Formula	Space group	Functional	Result	lab value
ordered Hf₂Ta₀.₅Nb₁.₅O₉	P1	r2SCAN+rVV10	ρ_calc 9.15 g cm⁻³; energy relative to the most stable decomposition products -8 meV/atom	-
calcium osmium oxide (Ca₂Os₂O₇)	Imm2	r²SCAN	computed E_gap 0.4 eV	Ca2Os2O7 (Imma): optical gap = 0.24 eV (roughly, a direct gap, at 20 K, by linear extrapolation of optical conductivity, on a polycrystal)
cobalt titanium tantalum telluride (Co₂TiTa₂Te₄)	P3̄m1	r2SCAN+rVV10	ρ_calc 7.98 g cm⁻³; energy relative to the most stable decomposition products 41 meV/atom; cohesive energy per atom 5.08 eV atom⁻¹; density of states at the Fermi level 0.24 per eV per atom	-
cesium cobalt fluoride (CsCoF₅)	P4/m	r2SCAN+U	ρ_calc 3.97 g cm⁻³; energy relative to the most stable decomposition products 62 meV/atom	-
AgBa2TaO6	Fm-3m	HSE	computed E_g (direct) 1.77 eV	-
Li-Zr-Ir-Sn compound LiZrIrSn	F4̄3m	TASK	computed TASK lowest direct band gap minus fundamental band gap 0.53 eV	-
actinium chloride	P6₃/m	HSE	computed E_g (direct) 6.38 eV	-
Ga₂K₂GeAs₄	Ibam	r²SCAN	high-frequency dielectric constant ε_∞ (r2SCAN) 7.83	-